Calculated properties

According to DFT-r2SCAN, Cd1 Ge2 P4 Sn1 in #82 (lattice fixed to that of CdZnGe$_2$P$_4$) has a calculated VBM–CBM gap of 0.00 eV.

According to HSE06+D3(BJ), Mo3 S4 Se2 Ta1 Te2 in #156 has a calculated VBM–CBM gap of 0.00 eV.

At the DFT-HSE06 level, MgHgSe2 in P3m1 (on the lattice of MgHgS2) shows a calculated VBM–CBM gap of 1.23 eV.

At the r2SCAN0 level, ordered Na$_{1.5}$Li$_{0.5}$Te in #115 shows a calculated VBM–CBM gap of 4.04 eV.

According to evGW0@r2SCAN, BeGaAlTe4 in I-4 (+1.6% biaxial strain in the (001) plane) has a calculated VBM–CBM gap of 2.18 eV.

At the DFT-PBEsol level, Ga5 N2 P1 Sb2 in #160 shows a calculated VBM–CBM gap of 0.00 eV.

According to optB86b-vdW, Al1 C2 Mo4 Ti1 in #187 has a calculated VBM–CBM gap of 0.00 eV.

At the DFT-HSE06 level, Hg1 Na2 Se2 in #139 (-0.8% biaxial strain parallel to (001)) shows a calculated VBM–CBM gap of 1.94 eV.

According to MN12-SX, AlB2N3 in Cmc21 has a calculated VBM–CBM gap of 5.93 eV.

At the DFT-HSE06 level, Ba1 Cu2 Hf1 S4 in #23 (+2.4% uniaxial strain parallel to [100]) shows a calculated VBM–CBM gap of 2.29 eV.

According to r2SCAN+D3(BJ)-ATM, Ba3 In2 O6 in #139 (-2% biaxial strain parallel to (110)) has a calculated VBM–CBM gap of 1.34 eV. Experiment gives unstrained Ba3 In2 O6 (tetragonal, I4/mmm) a band gap of 2.8 eV (powder).

At the DFT-r2SCAN level, Ge1 P1 W2 in #35 shows a calculated VBM–CBM gap of 0.00 eV.